Calculated properties

## Pd2CoFe [Pmmm]
PW91 results
total magnetic moment per atom: 1.4 μ_B/atom

## Sn8CuAu [C222], (100) slab, 9.7 Å slab
PET-OMat-S (machine-learned potential) results
surface energy per unit area: 0.5 J/m2

## Na2Si2Se5 [Cmcm], neutral Si vacancy (site 2 of 2), 36-atom cell
DFT (PBEsol) results
average outward displacement of the defect's nearest neighbors: -0.448 Å
maximum host-atom displacement: 1.457 Å

## HfTiO4 [P21212], (010) surface, 7.6 Å film
HSEsol results
ionisation energy: 7.6 eV

## Al4CuRh [I422], Au_Rh, 1 out of 4
DFT (PBEsol) results
substitution energy: 1.5 eV

## cubic Laves phase Al2Ca, Pb_Al, 1 out of 16
WC results
density of electronic states g(E) within roughly 0.4 eV on either side of the Fermi level: 0.490 states/eV per atom

## CdZn2O3 [Cmc2_1], (100) slab, 10.2 Å slab
DFT (PBE) results
mean NN distance: 1.982 Å
extent of the slab's atomic coordinates along the surface normal: 8.785 Å
closest atom–atom distance: 1.873 Å

## sillimanite (Al2SiO5), N_O (next to 1 Si), 1 out of 20
DFT-LDA results
total spin magnetic moment of the cell: 1 Bohr magnetons
max. atomic spin moment ms: 0.759 Bohr magnetons

## GaP [R-3m], (0001) surface, 6.4 Å film
HSE06@PBE results
EA: 2.8 eV
experiment: GaP (zincblende, F-43m): electron affinity = 3.8 eV (298 K)

## Sc2GaAl2N5 [Imm2]
DFT (PBEsol) results
crystal density: 3.906 g cm⁻³
mean NN distance: 1.945 Å
lattice constant a: 3.236 Å
cell length b: 16.52 Å
cell length c: 4.512 Å
average bond length from Sc to its 4 closest atoms: 2.073 Å

## NiAs-type PtSb
DFT (PBE) results
lattice constant a: 4.221 Å
cell length c: 5.548 Å
crystal density: 12.29 g cm⁻³
mean NN distance: 2.789 Å
closest atom–atom distance: 2.774 Å
experiment: a = 4.13, c = 5.47 Å (NiAs type)

## ZrO2, (100)-oriented slab, thickness ~8 Å, Se replacing the outermost O atoms
DFT (PBEsol) results
mean NN distance: 2.333 Å
vertical distance between the top and bottom atoms: 7.775 Å
separation between a replacement atom and the closest atom in the rest of the thin film: 2.883 Å

## α-NaFeO2-type InNaO2 [R-3m], V_Na×, +2.4% biaxial epitaxial strain on (0001) (ordered-phase indexing), 28-atom simulation cell
DFT (PBE) results
average outward displacement of the defect's nearest neighbors: 0.087 Å
maximum host-atom displacement: 0.089 Å

## Cd2Pb3SeTe4 [R-3m], (11-20) slab, 6.6 Å slab
DFT (PBEsol) results
EA: 4.4 eV

## rutile MgF2
TPSS results
calculated energy band gap: 7.2 eV
experiment: band gap = 12.4 eV (reflectance)

## Sn4Pd [Ccce], (001) slab, 9.8 Å slab
revPBE results
density of electronic states g(E) within roughly 0.2 eV on either side of the Fermi level: 0.606 states/eV per atom